Crystal & Symmetry & Case & Functional & Remark & Mean atomic volume [Å³/atom] & expt. \\
\hline
trigonal Al$_{3}$B$_{3}$N$_{5}$P & P3m1 & - & r²SCAN+rVV10 & - & 9.5 & - \\
trigonal ordered Sn$_{0.25}$Si$_{0.75}$ & P3m1 & at 3 GPa & DFT (PBEsol) & - & 22.2 & - \\
alpha-SnSe & Pnma & - & DFT-LDA & - & 25.2 & SnSe (Fm-3m): volume = 27.27 Å³/atom (diffraction) \\
hexagonal RuNb$_{2}$N$_{3}$ & P$\bar{6}$2m & - & PET-OMAD-S (machine-learned potential) & - & 10.2 & - \\
monoclinic ordered InTe$_{0.5}$Se$_{0.5}$ & Cm & -2.4% uniaxial strain along [100] & PBE+D3(BJ) & - & 32.0 & - \\
tetragonal Ga$_{3}$B$_{2}$N$_{5}$ & I$\bar{4}$m2 & - & DFT (PBEsol) & - & 8.9 & - \\
orthorhombic RhCu$_{3}$ & Cmmm & +0.75% biaxial strain in the (001) plane & DFT (PBEsol) & - & 12.1 & - \\
MgZnTe2 & P3m1 & +2.4% biaxial strain in the (0001) plane & DFT (PBEsol) & - & 31.5 & - \\
monoclinic ordered Sb$_{2}$Te$_{1.5}$Se$_{1.5}$ & Cm & -0.75% biaxial strain in the (001) plane & DFT-LDA & - & 28.0 & - \\
rhombohedral InAlPSb & R3m & +1% biaxial strain in the (0001) plane & SevenNet-l3i5 (machine-learned potential) & - & 28.9 & - \\
rhombohedral ThCo$_{3}$ & R$\bar{3}$m & +1% biaxial strain in the (0001) plane & PET-OMat-S (machine-learned potential) & - & 14.9 & - \\
HfSi & Cmcm & - & DFT (PBE) & - & 17.7 & HfSi (Pnma): volume = 16.97 Å³/atom (diffraction) \\
Si3C2Ge & Imm2 & -0.8% uniaxial strain along [100] & DFT (PBEsol) & - & 13.0 & - \\
PdCuIn & P3m1 & - & DFT (PBE) & - & 16.3 & - \\
tetragonal Sr$_{2}$IrNiO$_{6}$ & I4/m & at 4 GPa & DFT (PBE) & - & 12.1 & - \\
cubic BaSrFeBiO$_{6}$ & F$\bar{4}$3m & at 4 GPa & MACE-MPA-0 (machine-learned potential) & not the ground state & 13.9 & - \\